Calculated properties

compound	symmetry	system	functional	mean atomic volume [Å3/atom]	lab value
Zn4ScEu	#47	-	PBEsol	18	-
Al2GaZr	#139	-	r2SCAN	17	-
Ag2CaSiSTe3	#8	-	MACE-MPA-0 (machine-learned potential)	30	-
SnVHfS6	#146	-	r²SCAN+D3(BJ)	21	-
Al2GaAs2Sb	#119	external pressure of 1.5 GPa	PET-OMat-S (machine-learned potential)	25	-
V4NbGe4	I4/m	-	r2SCAN	15	-
La2Zr2O5S2	I4/mmm	at 6 GPa	PBEsol	17	-
Al3Ga4NP6	#160	-	r²SCAN0	19	-
TaNbCN	Pmn21	-	PBEsol	11	-
AuMgKSe2	#13	-	r²SCAN+D3(BJ)	27	-
ScRbSbH	#156	-	PET-OMat-S (machine-learned potential)	32	-
A15 AuNb3	-	+1.5% (111) biaxial strain	OFR2	18	unstrained AuNb3 (Pm-3n): volume 17.56 Å³/atom (diffraction)
AlB2	P6/mmm	-	optB86b-vdW	9	-
CuAu2FrSe2	#12	+1% strain applied along the [010] axis	r2SCAN	32	-
Zn2Cd2MgTe5	#160	-	PET-MAD-S 1.6 (machine-learned potential)	32	-
Al2SSe2	Cm	-	PET-OMAD-S (machine-learned potential)	23	-
Zn3MgNa2Rb2As4	#42	external pressure of 4.5 GPa	PET-OMat-S+D3(BJ) (machine-learned potential)	21	-
Pt5PdCo2	#139	+1.2% strain applied along the [001] axis	r²SCAN+rVV10	14	-
SnIn2CaO6	#146	-	r²SCAN+SOC	13	-
RhAl3S6	R-3	-	vdW-DF2	19	-
Al4InN2P3	#160	+3% (10-10) biaxial strain	LDA	17	-
Al5As2P3	#160	-1.5% (0001) biaxial strain	HSE06	21	-
Ta4GaC2P	P-6m2	-	LAK	14	-
HgMgTe2	#12	-	r²SCAN-L	32	-
BiTeCl	#186	-	rev-vdW-DF2	33	-
LiCd2GaTe4	I-42m	-	r2SCAN	33	-
Mg4Sr2Ba2Si3Ge	#107	-	HSE06	27	-
MgBaCs2I2Br4	#139	-	MACE-MPA-0+D3(BJ) (machine-learned potential)	42	-
AuAgNa2Se2	#187	-	r²SCAN+SOC	23	-
L21 AlFeCo2	-	-	optB88-vdW	11	-
Ca4RbKCs2Sb4	#107	-	LDA	38	-
Ga3Al2As4Sb	Cm	-	PET-MAD-S 1.6 (machine-learned potential)	24	-